Simulation summary

- GeS, neutral S vacancy in a sheet, 32-atom cell: HSE06 hybrid DFT calculated largest eigenvalue gap in the neighborhood of the Fermi level 1.773 eV, calculated HOMO-LUMO energy gap ΔEHL 1.773 eV
- W2S3Te, sheet: HSE06 hybrid DFT calculated largest eigenvalue gap in the neighborhood of the Fermi level 2.111 eV, calculated HOMO-LUMO energy gap ΔEHL 2.111 eV
- CoAsO4 (space group Pnc2), substitutional Sn impurity at the As site (SnAs), 1 out of 4: r2SCAN meta-GGA calculated largest eigenvalue gap in the neighborhood of the Fermi level 0.386 eV, calculated HOMO-LUMO energy gap ΔEHL 0.060 eV
- ScGe2TaO8 (space group I-4m2), substitutional Cl impurity at the O site (ClO) (site 1 of 2), 1 out of 32: HSE06 hybrid DFT calculated largest eigenvalue gap in the neighborhood of the Fermi level 2.555 eV, calculated HOMO-LUMO energy gap ΔEHL 1.751 eV, net magnetic moment of the simulation cell (spin only) 1 μB, largest single-site spin moment (m_max) 0.131 μB
- Pb7S5Se2 (space group P-1), neutral Pb vacancy (site 2 of 4), 28-atom cell: r2SCAN+SOC calculated largest eigenvalue gap in the neighborhood of the Fermi level 0.484 eV, calculated HOMO-LUMO energy gap ΔEHL 0.000 eV
- gallium monosulfide (space group R-3m), substitutional Zr impurity at the Ga site (ZrGa), 1 out of 14: rVV10 calculated largest eigenvalue gap in the neighborhood of the Fermi level 0.644 eV, calculated HOMO-LUMO energy gap ΔEHL 0.000 eV; vs experiment: GaS (3-layer polytype, R-3m): band gap 2.55 eV (film, room-temperature photoluminescence)
- ZnO2 (space group Pa-3), As substituting for O, 1 in 32: HSE06 hybrid DFT calculated largest eigenvalue gap in the neighborhood of the Fermi level 2.389 eV, calculated HOMO-LUMO energy gap ΔEHL 0.637 eV, net magnetic moment of the simulation cell (spin only) 1 μB, largest single-site spin moment (m_max) 0.285 μB; vs experiment: ZnO2 (Pa-3): band gap 4.6 eV (nanostructure, optical absorption)
- WMo3S6Te2 (space group Pm), substitutional Re impurity at the Mo site (ReMo) (site 1 of 3), 1 out of 6: HSE06 hybrid DFT calculated largest eigenvalue gap in the neighborhood of the Fermi level 0.577 eV, calculated HOMO-LUMO energy gap ΔEHL 0.000 eV